First-principles data

MoZrSi in Pnma, (100) in-plane biaxial strain of +2% by GAM → volume 16.7 Å³ per atom
Al3Ag3Co2 in P4/mmm by r2SCAN+rVV10 (remark: doubtful) → volume 14.3 Å³ per atom
Cd2HgSSe2 in Imm2 by HISS+SOC → volume 27.3 Å³ per atom
Sn2Ge3Se2Te3 in R-3m by PBEsol → volume 25.9 Å³ per atom
Heusler SnCo2Ti by PBEsol → volume 13.5 Å³ per atom [expt.: volume = 14.02 Å³/atom (diffraction)]
Ga3InN3Sb in Cm, (001) in-plane biaxial strain of -1.2% by PBEsol → volume 18.3 Å³ per atom
HfTi2Ga4 in Immm, at 4 GPa by HISS → volume 15.8 Å³ per atom
Ga4PAsSb2 in Amm2, pressurized to 1.5 GPa by LDA → volume 23.8 Å³ per atom
Cu5Co4 in I4/mmm by EAM (force field) → volume 11.5 Å³ per atom
Al5InAs3P3 in P3m1 by PBEsol → volume 22.4 Å³ per atom
Al3In5N4Sb4 in R3m by r2SCAN → volume 21.1 Å³ per atom
C18H12P4 in P-1 by rVV10 → volume 12.4 Å³ per atom